First-principles data

## Ga4 In1 N5 (R-3m)
DFT-PBEsol results
elastic stiffness coefficient c<sub>33</sub>: 475.1 GPa
elastic stiffness coefficient c<sub>44</sub>: 122.4 GPa
Poisson's ratio from the Hill-averaged bulk and shear moduli: 0.245
polycrystalline longitudinal elastic wave velocity v<sub>l</sub>: 7.177 km/s
shear sound speed (polycrystalline): 4.172 km/s
Debye temperature from elastic wave velocities: 639.4 K

## lithium hexafluorostannate (P-31m)
PBE+D3(BJ) results
elastic stiffness coefficient c<sub>33</sub>: 121.6 GPa
elastic stiffness coefficient c<sub>44</sub>: 48.17 GPa
Poisson's ratio from the Hill-averaged bulk and shear moduli: 0.244
polycrystalline longitudinal elastic wave velocity v<sub>l</sub>: 5.255 km/s
shear sound speed (polycrystalline): 3.059 km/s
Debye temperature from elastic wave velocities: 455.2 K

## Al2 As1 P1 (P3m1)
DFT (LDA) results
elastic stiffness coefficient c<sub>33</sub>: 164.9 GPa
elastic stiffness coefficient c<sub>44</sub>: 34.00 GPa
Poisson's ratio from the Hill-averaged bulk and shear moduli: 0.281
H<sub>V</sub> (empirical estimate): 6.369 GPa
polycrystalline longitudinal elastic wave velocity v<sub>l</sub>: 6.661 km/s
shear sound speed (polycrystalline): 3.678 km/s

## La1 Li1 O6 Ti2 (P4/mmm)
DFT-PBE results
elastic stiffness coefficient c<sub>33</sub>: 303.9 GPa
elastic stiffness coefficient c<sub>44</sub>: 67.68 GPa
Poisson's ratio from the Hill-averaged bulk and shear moduli: 0.295
polycrystalline longitudinal elastic wave velocity v<sub>l</sub>: 7.844 km/s
shear sound speed (polycrystalline): 4.230 km/s
Debye temperature from elastic wave velocities: 617.2 K

## Al1 As2 Ga1 (P3m1)
DFT-PBE results
elastic stiffness coefficient c<sub>33</sub>: 140.0 GPa
elastic stiffness coefficient c<sub>44</sub>: 32.43 GPa
Poisson's ratio from the Hill-averaged bulk and shear moduli: 0.247
H<sub>V</sub> (empirical estimate): 5.978 GPa
polycrystalline longitudinal elastic wave velocity v<sub>l</sub>: 5.251 km/s
shear sound speed (polycrystalline): 3.044 km/s

## CuAu-type InGaAs<sub>2</sub>
DFT-r2SCAN results
elastic stiffness coefficient c<sub>33</sub>: 100.9 GPa
elastic stiffness coefficient c<sub>44</sub>: 46.68 GPa
Poisson's ratio from the Hill-averaged bulk and shear moduli: 0.262
H<sub>V</sub> (empirical estimate): 5.526 GPa
polycrystalline longitudinal elastic wave velocity v<sub>l</sub>: 4.570 km/s
shear sound speed (polycrystalline): 2.595 km/s

## thallium gallium sulfide (I4/mcm)
DFT (LDA) results
elastic stiffness coefficient c<sub>33</sub>: 126.6 GPa
elastic stiffness coefficient c<sub>44</sub>: 15.34 GPa
Poisson's ratio from the Hill-averaged bulk and shear moduli: 0.304
polycrystalline longitudinal elastic wave velocity v<sub>l</sub>: 3.277 km/s
shear sound speed (polycrystalline): 1.738 km/s
Debye temperature from elastic wave velocities: 206.6 K

## 2H-WSe2 (P63/mmc)
optB88-vdW results
elastic stiffness coefficient c<sub>33</sub>: 45.32 GPa
elastic stiffness coefficient c<sub>44</sub>: 12.77 GPa
Poisson's ratio from the Hill-averaged bulk and shear moduli: 0.221
experimental value: WSe2 (2H, P63/mmc): C33 52.1 GPa (few layers, 300 K, Raman spectroscopy with linear chain analysis), C44 18.6 GPa (few layers, 300 K, Raman spectroscopy with linear chain analysis)

## Ge1 Si3 (P-4m2)
DFT-PBEsol results
elastic stiffness coefficient c<sub>33</sub>: 141.6 GPa
elastic stiffness coefficient c<sub>44</sub>: 70.01 GPa

## ε-indium(II) selenide
PBE+D3(BJ) results
elastic stiffness coefficient c<sub>33</sub>: 33.11 GPa
elastic stiffness coefficient c<sub>44</sub>: 10.31 GPa

## β-magnesium dichloride
PBE+rVV10L results
elastic stiffness coefficient c<sub>33</sub>: 13.46 GPa
elastic stiffness coefficient c<sub>44</sub>: 3.33 GPa
Poisson's ratio from the Hill-averaged bulk and shear moduli: 0.246

## hexagonal tripotassium bismuthide (P6<sub>3</sub>/mmc)
DFT (LDA) results
elastic stiffness coefficient c<sub>33</sub>: 28.80 GPa
elastic stiffness coefficient c<sub>44</sub>: 5.07 GPa
Poisson's ratio from the Hill-averaged bulk and shear moduli: 0.265
polycrystalline longitudinal elastic wave velocity v<sub>l</sub>: 2.633 km/s
shear sound speed (polycrystalline): 1.488 km/s
Debye temperature from elastic wave velocities: 142.4 K

## Al1 In3 P4 (P-4m2)
DFT-PBEsol results
elastic stiffness coefficient c<sub>33</sub>: 99.86 GPa
elastic stiffness coefficient c<sub>44</sub>: 46.24 GPa
Poisson's ratio from the Hill-averaged bulk and shear moduli: 0.290
H<sub>V</sub> (empirical estimate): 5.285 GPa
polycrystalline longitudinal elastic wave velocity v<sub>l</sub>: 5.255 km/s
shear sound speed (polycrystalline): 2.860 km/s

## B1 Ga1 P2 (P3m1)
DFT-PBEsol results
elastic stiffness coefficient c<sub>33</sub>: 310.4 GPa
elastic stiffness coefficient c<sub>44</sub>: 66.54 GPa
Poisson's ratio from the Hill-averaged bulk and shear moduli: 0.205
H<sub>V</sub> (empirical estimate): 12.37 GPa
polycrystalline longitudinal elastic wave velocity v<sub>l</sub>: 7.622 km/s
shear sound speed (polycrystalline): 4.641 km/s

## trigonal elemental selenium (P3<sub>1</sub>21)
DFT (LDA) results
remark: doubtful: it relaxed to a cell whose proportions differ from the given one's by over 8%
elastic stiffness coefficient c<sub>33</sub>: 117.7 GPa
elastic stiffness coefficient c<sub>44</sub>: 47.90 GPa
Poisson's ratio from the Hill-averaged bulk and shear moduli: 0.232
polycrystalline longitudinal elastic wave velocity v<sub>l</sub>: 3.577 km/s
shear sound speed (polycrystalline): 2.114 km/s
Debye temperature from elastic wave velocities: 245.1 K
experimental value: C33 74.1 GPa (hexagonal, single crystal, 300 K), C44 18.3 GPa (at room temperature, on a single crystal), Poisson's ratio 0.27, longitudinal speed of sound 3350 m/s (293 K), Debye temperature 152 K (in the low-temperature limit); Se (amorphous): transverse speed of sound 0.96 km/s (290 K)

## Al1 Ga2 P3 (I-4m2), on the lattice of Ga2AlAs3
DFT-PBEsol results
elastic stiffness coefficient c<sub>33</sub>: 93.46 GPa
elastic stiffness coefficient c<sub>44</sub>: 53.75 GPa
Poisson's ratio from the Hill-averaged bulk and shear moduli: 0.143
polycrystalline longitudinal elastic wave velocity v<sub>l</sub>: 5.855 km/s
shear sound speed (polycrystalline): 3.780 km/s
Debye temperature from elastic wave velocities: 435.6 K

## Al1 In2 Sb3 (I-4m2)
DFT-PBEsol results
elastic stiffness coefficient c<sub>33</sub>: 66.12 GPa
elastic stiffness coefficient c<sub>44</sub>: 29.80 GPa
Poisson's ratio from the Hill-averaged bulk and shear moduli: 0.285
H<sub>V</sub> (empirical estimate): 3.498 GPa
polycrystalline longitudinal elastic wave velocity v<sub>l</sub>: 3.831 km/s
shear sound speed (polycrystalline): 2.099 km/s

## CsKCdSe2 (P-4m2), on the lattice of CsKMgSe2
vdW-DF-C09 results
elastic stiffness coefficient c<sub>33</sub>: 56.83 GPa
elastic stiffness coefficient c<sub>44</sub>: 4.88 GPa
Poisson's ratio from the Hill-averaged bulk and shear moduli: 0.383
polycrystalline longitudinal elastic wave velocity v<sub>l</sub>: 3.067 km/s
shear sound speed (polycrystalline): 1.336 km/s
Debye temperature from elastic wave velocities: 139.1 K

## MgIn3 (P4/mmm), started as Cmmm
DFT-PBE results
elastic stiffness coefficient c<sub>33</sub>: 52.66 GPa
elastic stiffness coefficient c<sub>44</sub>: 10.04 GPa
relative energy E<sub>rel</sub> (reference: P4/mmm structure): 0.00 meV atom⁻¹
Poisson's ratio from the Hill-averaged bulk and shear moduli: 0.370
polycrystalline longitudinal elastic wave velocity v<sub>l</sub>: 2.889 km/s
shear sound speed (polycrystalline): 1.312 km/s

## bismoclite (bismuthyl chloride)
PBE+D3(BJ) results
elastic stiffness coefficient c<sub>33</sub>: 53.36 GPa
elastic stiffness coefficient c<sub>44</sub>: 24.65 GPa
Poisson's ratio from the Hill-averaged bulk and shear moduli: 0.278

## chalcopyrite silver aluminum diselenide
DFT-PBE results
elastic stiffness coefficient c<sub>33</sub>: 60.48 GPa
elastic stiffness coefficient c<sub>44</sub>: 17.07 GPa
Poisson's ratio from the Hill-averaged bulk and shear moduli: 0.380
polycrystalline longitudinal elastic wave velocity v<sub>l</sub>: 3.960 km/s
shear sound speed (polycrystalline): 1.744 km/s
Debye temperature from elastic wave velocities: 199.2 K

## Al1 N2 Y1 (P4/mmm), at 3 GPa
DFT (LDA) results
elastic stiffness coefficient c<sub>33</sub>: 415.4 GPa
elastic stiffness coefficient c<sub>44</sub>: 158.0 GPa

## α-germanium monotelluride (R3m)
rVV10 results
elastic stiffness coefficient c<sub>33</sub>: 36.82 GPa
elastic stiffness coefficient c<sub>44</sub>: 22.81 GPa
Poisson's ratio from the Hill-averaged bulk and shear moduli: 0.237
polycrystalline longitudinal elastic wave velocity v<sub>l</sub>: 3.301 km/s
shear sound speed (polycrystalline): 1.939 km/s
Debye temperature from elastic wave velocities: 207.4 K
experimental value: Poisson's ratio 0.25 (rhombohedral, ceramic, 300 K, derived from ultrasonic sound velocities), longitudinal speed of sound 3437 m/s, transverse speed of sound 1.959 km/s (rhombohedral, ceramic, 300 K, ultrasonic flaw detector), Debye temperature 166 K (calorimetric, low-temperature limit)

## Ba1 O1 Sr1 Te1 (P4/mmm)
DFT-PBE results
elastic stiffness coefficient c<sub>33</sub>: 71.42 GPa
elastic stiffness coefficient c<sub>44</sub>: 16.96 GPa
Poisson's ratio from the Hill-averaged bulk and shear moduli: 0.235
polycrystalline longitudinal elastic wave velocity v<sub>l</sub>: 3.867 km/s
shear sound speed (polycrystalline): 2.274 km/s
Debye temperature from elastic wave velocities: 236.3 K

## S4 W1 Zr1 (P-3m1)
PBE+D3(BJ) results
elastic stiffness coefficient c<sub>33</sub>: 56.51 GPa
elastic stiffness coefficient c<sub>44</sub>: 7.77 GPa
Poisson's ratio from the Hill-averaged bulk and shear moduli: 0.296

## Mg2SeTe (R3m)
DFT-PBEsol results
elastic stiffness coefficient c<sub>33</sub>: 67.35 GPa
elastic stiffness coefficient c<sub>44</sub>: 11.14 GPa
Poisson's ratio from the Hill-averaged bulk and shear moduli: 0.355
polycrystalline longitudinal elastic wave velocity v<sub>l</sub>: 4.047 km/s
shear sound speed (polycrystalline): 1.919 km/s
Debye temperature from elastic wave velocities: 207.8 K

## Mo1 N2 Ti1 (P6<sub>3</sub>/mmc)
DFT-PBE results
elastic stiffness coefficient c<sub>33</sub>: 743.7 GPa
elastic stiffness coefficient c<sub>44</sub>: 214.2 GPa
Poisson's ratio from the Hill-averaged bulk and shear moduli: 0.224
polycrystalline longitudinal elastic wave velocity v<sub>l</sub>: 8.984 km/s
shear sound speed (polycrystalline): 5.357 km/s
Debye temperature from elastic wave velocities: 822.0 K

## Ge5 Pb1 Si4 (I-4m2)
GFN1-xTB (tight binding) results
elastic stiffness coefficient c<sub>33</sub>: 100.7 GPa
elastic stiffness coefficient c<sub>44</sub>: 36.16 GPa
Poisson's ratio from the Hill-averaged bulk and shear moduli: 0.305
polycrystalline longitudinal elastic wave velocity v<sub>l</sub>: 4.905 km/s
shear sound speed (polycrystalline): 2.599 km/s
Debye temperature from elastic wave velocities: 296.8 K

## Cd3 Mg1 O6 Zn2 (P31m)
DFT-PBEsol results
elastic stiffness coefficient c<sub>33</sub>: 195.6 GPa
elastic stiffness coefficient c<sub>44</sub>: 20.56 GPa
Poisson's ratio from the Hill-averaged bulk and shear moduli: 0.394
polycrystalline longitudinal elastic wave velocity v<sub>l</sub>: 5.015 km/s
shear sound speed (polycrystalline): 2.095 km/s
Debye temperature from elastic wave velocities: 293.8 K

## Cd1 S3 Zn2 (P3m1)
DFT (LDA) results
elastic stiffness coefficient c<sub>33</sub>: 141.9 GPa
elastic stiffness coefficient c<sub>44</sub>: 24.34 GPa
Poisson's ratio from the Hill-averaged bulk and shear moduli: 0.335
polycrystalline longitudinal elastic wave velocity v<sub>l</sub>: 4.998 km/s
shear sound speed (polycrystalline): 2.490 km/s
Debye temperature from elastic wave velocities: 304.1 K

## Si3 Sn1 (P3m1), on the lattice of GeSi3
DFT-r2SCAN results
elastic stiffness coefficient c<sub>33</sub>: 254.7 GPa
elastic stiffness coefficient c<sub>44</sub>: 37.61 GPa
Poisson's ratio from the Hill-averaged bulk and shear moduli: 0.331
polycrystalline longitudinal elastic wave velocity v<sub>l</sub>: 6.839 km/s
shear sound speed (polycrystalline): 3.440 km/s
Debye temperature from elastic wave velocities: 418.4 K

## gold monochloride (P4<sub>2</sub>/ncm)
rev-vdW-DF2 results
elastic stiffness coefficient c<sub>33</sub>: 19.79 GPa
elastic stiffness coefficient c<sub>44</sub>: 7.90 GPa
Poisson's ratio from the Hill-averaged bulk and shear moduli: 0.338